First-principles data

formula & symmetry & case & method & result & experiment \\
\hline
In$_4$TeSe$_2$S & Fmm2 & (001)-plane biaxial strain: -1.5% & LDA & lattice parameter a 6.567 Å; length of lattice vector b 11.03 Å; lattice constant c 11.30 Å; mass density 6.305 g cm⁻³; mean nearest-neighbour distance 2.746 Å; minimum first-shell distance around Te 2.788 Å & - \\
AlYO3 & P3m1 & - & PBE+D3(BJ) & lattice parameter a 3.318 Å; lattice constant c 6.313 Å; mass density 4.520 g cm⁻³; mean nearest-neighbour distance 1.963 Å & AlYO3 (orthorhombic, Pnma): density = 5.35 g/cm³ (single crystal, undoped) \\
TaW7 & C2/m & -1.5% biaxial strain in the (001) plane & PBEsol & lattice parameter a 10.35 Å; length of lattice vector b 8.822 Å; lattice constant c 2.783 Å; mass density 19.48 g cm⁻³; mean nearest-neighbour distance 2.691 Å; minimum first-shell distance around W 2.684 Å & - \\
CuBiAsCl & R3m & at 1 GPa & PBE+D3(BJ) & lattice parameter a 3.862 Å; lattice constant c 24.09 Å; mass density 6.130 g cm⁻³; mean nearest-neighbour distance 2.437 Å; minimum first-shell distance around As 2.334 Å; maximum first-shell As–neighbour separation r$_{max}$ 2.334 Å & - \\
GaAlNP & Cm & +0.8% biaxial strain in the (001) plane & r²SCAN & lattice parameter a 13.11 Å; length of lattice vector b 3.528 Å; lattice constant c 8.219 Å; mass density 3.863 g cm⁻³; mean nearest-neighbour distance 2.060 Å; minimum first-shell distance around P 2.236 Å & - \\
Ga$_2$SeS & P$\bar{6}$m2 & - & PBE+D3(BJ) & lattice parameter a 3.695 Å; lattice constant c 15.65 Å; mass density 4.497 g cm⁻³; mean nearest-neighbour distance 2.417 Å; minimum first-shell distance around Ga 2.380 Å; maximum first-shell Ga–neighbour separation r$_{max}$ 2.459 Å & - \\
BaPb & Cmcm & (001)-plane biaxial strain: +0.8% & PBEsol & lattice parameter a 5.350 Å; length of lattice vector b 12.77 Å; lattice constant c 4.769 Å; mass density 7.022 g cm⁻³; mean nearest-neighbour distance 3.379 Å; minimum first-shell distance around Pb 3.104 Å & BaPb (Cmcm): a = 5.29, b = 12.6, c = 4.78 Å (on the paper's own axes) \\
t-ZrO$_2$ & - & at 5 GPa & PBEsol & lattice parameter a 3.553 Å; lattice constant c 5.105 Å; mass density 6.351 g cm⁻³; mean nearest-neighbour distance 2.067 Å; minimum first-shell distance around Zr 2.067 Å; maximum first-shell Zr–neighbour separation r$_{max}$ 2.067 Å & ZrO2 (tetragonal, P42/nmc) at ambient pressure: a = 5.11 Å (face-centred fluorite-type cell), density = 6.1 g/cm³ \\